Simulation summary

When BiLuO6Ti2 [P4/mmm] (pressurized to 6 GPa) is calculated with PET-OMat-S (machine-learned potential), the mean atomic volume is 11.7 Å³ per atom.

When GaSSeTl [P3m1] (biaxially strained by +0.75% in the (0001) plane) is calculated with PET-OMAD-S+D3(BJ) (machine-learned potential), the mean atomic volume is 24.5 Å³ per atom.

When K3SbTe4 [R3c] is calculated with MACE-MPA-0 (machine-learned potential) (remark: doubtful), the mean atomic volume is 41.7 Å³ per atom.

When HgZn5S4Se2 [Cm] is calculated with SevenNet-0+D3(BJ) (machine-learned potential), the mean atomic volume is 21.5 Å³ per atom.

When Sr3SnTi2O9 [Cmmm] (+0.8% biaxial strain in the (001) plane) is calculated with rigid-ion Morse (force field), the mean atomic volume is 12.6 Å³ per atom.

When CuSe [Cmcm] (under uniaxial strain of +2.25% in the [001] direction) is calculated with DFT (r2SCAN), the mean atomic volume is 20.0 Å³ per atom. Measurements on unstrained CuSe (P63/mmc) find a volume of 19.31 Å³/atom (diffraction).

When ordered K0.5Li0.5CuTe [P-3m1] is calculated with PET-OMAD-S (machine-learned potential), the mean atomic volume is 22.5 Å³ per atom.

When Cd5HgTe6 [P-3m1] is calculated with MACE-MPA-0 (machine-learned potential), the mean atomic volume is 29.1 Å³ per atom.

We ran DFT (PBEsol) on β-Co and found that its mean atomic volume is 10.4 Å³ per atom. Measurements on it find a volume of 11.17 Å³/atom (diffraction).

We ran DFT (PBE) on ordered Ge0.5Si0.5O2 [Cc] (biaxially strained by -1.6% in the (001) plane) and found that its mean atomic volume is 15.7 Å³ per atom.

When willemite-II N4Si3 is calculated with SevenNet-0+D3(BJ) (machine-learned potential), the mean atomic volume is 9.6 Å³ per atom. In the lab, N4Si3 (P63/m) shows a volume of 10.39 Å³/atom (200 K, diffraction).

We ran DFT-LDA on ordered Mg0.6Zn0.4Se [I4/mmm] and found that its mean atomic volume is 19.3 Å³ per atom.